Calculated properties

AsSbSe₂Te, 2D sheet
functional: GGA-PBEsol
lowest optical phonon at the zone centre (negative if imaginary): 58.29 cm⁻¹

hexagonal CsMgCl₃, (0001)-plane biaxial strain: -3.6%
functional: r2SCAN+D3(BJ)
calculated band gap: 6.11 eV
lab value: unstrained CsMgCl3 (P63/mmc): band gap 8.5 eV

MoSTe (P-3m1)
functional: PBE+D3(BJ)
volume: 20.6 Å³ per atom

Zr5Sn3 (P63/mcm)
functional: BLYP
calculated band gap: 0.00 eV
lab value: band gap 0 eV (a metal, no gap)

B1 HfC
functional: rev-vdW-DF2
remark: without LO-TO splitting
top optical phonon: 429 cm⁻¹

yttrium scandium aluminum nitride YSc₂AlN₄ (I4/mmm, No. 139)
functional: GGA-PBEsol
volume: 11.4 Å³ per atom

PtSi4 (P4/nbm), -3% uniaxial strain along [100]
functional: MACE-MPA-0 (machine-learned potential)
volume: 15.2 Å³ per atom

intermetallic CoNiAl₂ (P3m1, No. 156)
functional: EAM (force field)
remark: doubtful: it relaxed to a cell whose proportions differ from the given one's by over 8%
volume: 13.7 Å³ per atom

Ni
functional: rev-vdW-DF2
density of states within about 0.2 eV of the Fermi level: 1.684 states/eV per atom
mean Fermi velocity: 2.798 10⁵ m/s
spin polarisation near the Fermi level: -80.11 %
shear modulus (Hill average): 97.06 GPa
Young's modulus (Hill average): 252.0 GPa
elastic constant C11: 287.7 GPa
lab value: shear modulus 76 GPa (fcc), Young's modulus 207 GPa, C11 247 GPa (fcc, 300 K)

Ge2Si3 (Cm), -1% biaxial strain in the (010) plane
functional: GGA-PBEsol
longest distance from Si to its first shell of neighbours: 2.398 Å
strain normal to the (010) plane: 0.542 %

ordered W₀.₂₅Mo₀.₇₅S₁.₅Se₀.₅ (Pmm2, No. 25), under +3.6% shear between [100] and [001]
functional: HSE06@PBE
calculated band gap: 1.36 eV

Fe3CoS2Se2 (Pm), -2% uniaxial strain along [100]
functional: PET-OMat-S (machine-learned potential)
energy relative to the unstrained cell: 3.090 meV/atom
uniaxial stress, positive in tension: -3.856 GPa

HfSnS₂Se₂, 2D sheet, uniaxial ε = +1% along the shortest lattice translation
functional: r²SCAN
energy relative to the unstrained cell: 0.958 meV/atom
uniaxial stress, positive in tension: 0.722 N/m

Hg₆SSe₄Te (P3m1, No. 156)
functional: GGA-PBEsol
energy of formation: -0.17 eV per atom

6H-SiC, initial space group P63mc, form 1
functional: r²SCAN
density: 3.225 g/cm³
mean distance to the nearest neighbour: 1.885 Å
lattice constant a: 3.078 Å
lattice constant c: 15.10 Å
shortest distance from Si to another atom: 1.884 Å
lab value: density 3.2 g/cm³ (α (6H)), a = 3.086, c = 15.117 Å (hexagonal, 300 K)

tin lead silicide Sn₂Pb₅Si (R3m, No. 160)
functional: GGA-PBE
volume: 38.9 Å³ per atom

Zn₂PI (R3̄m, No. 166)
functional: MACE-MPA-0 (machine-learned potential)
volume: 21.9 Å³ per atom

indium nitride InN, (112̄0)-plane biaxial strain: -0.75%
functional: GGA-PBE
volume: 16.2 Å³ per atom
lab value: unstrained InN (P63mc): volume 15.39 Å³/atom (diffraction)

ordered AlP₀.₂₅As₀.₇₅ (Pmm2, No. 25), (001)-plane biaxial strain: +3%
functional: GGA-PBEsol
longest distance from As to its first shell of neighbours: 2.492 Å
strain normal to the (001) plane: -3.187 %

yttrium scandium indium nitride YSc₂In₂N₅ (Imm2, No. 44)
functional: r²SCAN
bulk modulus: 190 GPa

ordered GaP₀.₄As₀.₄Sb₀.₂ (I4̄m2, No. 119)
functional: DFT-LDA
energy of formation: -0.28 eV per atom

CdAs₂O₆ (P3̄1m, No. 162), under biaxial strain of +3% in the (0001) plane, other dimensions fixed
functional: PET-OMAD-S (machine-learned potential)
energy relative to the unstrained cell: 26.50 meV/atom
mean in-plane stress, positive in tension: 11.73 GPa

4H-ZnS, (0001)-plane biaxial strain: +1.6%
functional: GGA-PBE
lattice constant a: 3.914 Å
lattice constant c: 12.49 Å
density: 3.905 g/cm³
mean distance to the nearest neighbour: 2.367 Å
shortest distance from S to its first shell of neighbours: 2.364 Å
longest distance from S to its first shell of neighbours: 2.384 Å
lab value: unstrained ZnS (4H, P63mc): a = 3.82, c = 12.48 Å; unstrained ZnS (phase not stated): density 4.09 g/cm³ (Irtran 2)

Ge₂SbGaS₅ (P3m1, No. 156)
functional: rev-vdW-DF2
volume: 20.7 Å³ per atom